compound & symmetry & system & experimental value & method & remark & result \\
\hline
Y$_2$C electride & - & +4.5% shear deformation between [11$\bar{2}$0] and [1$\bar{1}$00] & - & DFT-r2SCAN & - & electronic density of states near the Fermi level (within about 0.2 eV) 0.753 states/eV per atom; mean Fermi speed 2.372 10⁵ m/s; energy relative to the unstrained structure 7.508 meV atom⁻¹; shear stress component 2.317 GPa \\
NbCuSe$_2$ & P6$_3$mc & - & - & DFT-PBEsol & - & volume per atom 18.3 Å3/atom \\
Ta$_4$Nb$_4$NiPd$_3$ & I4mm & P = 3 GPa & - & DFT-HSE06 & - & electronic density of states near the Fermi level (within about 0.4 eV) 0.610 states/eV per atom \\
AlB$_3$P$_3$As & Pm & - & - & DFT-PBEsol & without LO-TO splitting & highest Γ-point phonon frequency 761 cm^-1 \\
Sr$_2$AlTaO$_6$ & P4/mmm & - & - & DFT-HSE06 & - & calculated E$_g$ 2.41 eV \\
AlPSSe$_3$ & P1 & - & - & r²SCAN+D3(BJ) & without LO-TO splitting & highest Γ-point phonon frequency 512 cm^-1 \\
KAuO2 & Cmcm & +0.75% biaxial strain in the (001) plane & - & DFT-PBEsol & - & low-frequency dielectric constant 6.5 \\
HfNi2Si2 & I4/mmm & at 15 GPa & - & DFT-r2SCAN & - & volume per atom 12.5 Å3/atom \\
MgCdTeS & Cm & - & - & DFT-r2SCAN & - & theoretical density 4.297 g cm⁻³; mean nearest-neighbour distance 2.571 Å; unit-cell parameter a 14.30 Å; lattice constant b 4.352 Å; c lattice constant 7.496 Å; lattice angle β of the conventional cell 100.8 deg \\
PdZn3 & Cmcm & - & - & r²SCAN+SOC & - & electronic density of states near the Fermi level (within about 0.2 eV) 0.281 states/eV per atom \\
LaMn2Ge2N & Cmmm & - & - & DFT (LDA) & - & net magnetization 0.00 μB/atom \\
YScAg$_2$Ge$_2$ & P3m1 & - & - & DFT-r2SCAN & - & lowest Γ-point phonon frequency excluding acoustic modes (imaginary reported as negative) 83.16 cm^-1 \\
MgHg2Cd3S3Te3 & P31m & - & - & DFT-PBEsol & - & volume per atom 29.2 Å3/atom \\
CaRhP & I4$_1$md & - & - & DFT-HSE06 & - & volume per atom 19.0 Å3/atom \\
Sc$_3$Ru$_2$Pt & P4/mmm & - & - & SevenNet-0 (machine-learned potential) & without LO-TO splitting & highest Γ-point phonon frequency 239 cm^-1 \\
KSrPdAg & Amm2 & - & - & DFT-r2SCAN & - & λ 0.137; mean free path l$_e$ of conduction electrons at room temperature 23.57 nm \\
SnZnSeTe & Pmn21 & - & - & r²SCAN+rVV10 & - & lowest Γ-point phonon frequency excluding acoustic modes (imaginary reported as negative) 16.08 cm^-1 \\
Ca$_6$HfSe$_5$S$_3$ & Fmm2 & - & - & DFT-HSE06 & doubtful: it includes the strain energy of another functional's geometry & mixing enthalpy with respect to Fm$\bar{3}$m Ca$_6$HfS$_8$ and Fm$\bar{3}$m Ca$_6$HfSe$_8$ 9.430 meV atom⁻¹ \\
SnGe$_3$C$_2$ & P3m1 & P = 5 GPa & - & DFT-HSE06 & - & calculated E$_g$ 0.00 eV \\
CdAs$_2$ & I4$_1$22 & - & - & PET-OMat-S (machine-learned potential) & without LO-TO splitting & highest Γ-point phonon frequency 242 cm^-1 \\
Ca$_2$Br$_7$Cl & P1 & - & - & DFT-r2SCAN & - & theoretical density 3.582 g cm⁻³; mean nearest-neighbour distance 2.663 Å; unit-cell parameter a 5.561 Å; lattice constant b 7.943 Å; c lattice constant 8.001 Å; mean Cl NN distance 2.271 Å \\
Se$_4$I$_4$Br$_3$Cl & P1 & - & - & rVV10 & doubtful & directionally averaged hole effective mass (harmonic mean) 0.798 m0 \\
Ta$_3$W & Immm & - & - & AM05 & - & volume per atom 17.0 Å3/atom \\
Li$_2$InGaO$_4$ & I$\bar{4}$ & - & - & r²SCAN+D3(BJ)-ATM & - & directionally averaged hole effective mass (harmonic mean) 1.048 m0 \\
NaTlS & P3m1 & - & - & PBEsol+D3(BJ) & - & E$_{form}$ -0.79 eV per atom \\
Pb$_4$GeSn$_3$ & Amm2 & - & - & DFT-HSE06 & - & electronic density of states near the Fermi level (within about 0.2 eV) 0.134 states/eV per atom \\
LaMn$_2$O$_6$ & P$\bar{3}$1m & - & - & DFT-PBEsol & - & K$_0$ 156 GPa \\
Y10PN & P2/m & - & - & AM05 & - & electronic density of states near the Fermi level (within about 0.4 eV) 1.179 states/eV per atom \\
Sc2SeP & P63/mmc & - & - & DFT-PBEsol & - & E$_{form}$ -1.72 eV per atom \\
Na$_2$AcYTeS$_3$ & Pm & - & - & PET-OMat-S (machine-learned potential) & - & E$_{form}$ -1.70 eV per atom \\
Cs$_2$H$_2$FCl$_3$ & Fmm2 & -1.2% [100] uniaxial strain & - & DFT (LDA) & - & energy relative to the unstrained structure 0.183 meV atom⁻¹; uniaxial stress (tension positive) -0.194 GPa \\
InN & F$\bar{4}$3m & -1% [110] uniaxial strain & unstrained InN (P63mc): volume = 15.39 Å³/atom (diffraction) & GFN1-xTB (tight binding) & - & volume per atom 17.3 Å3/atom \\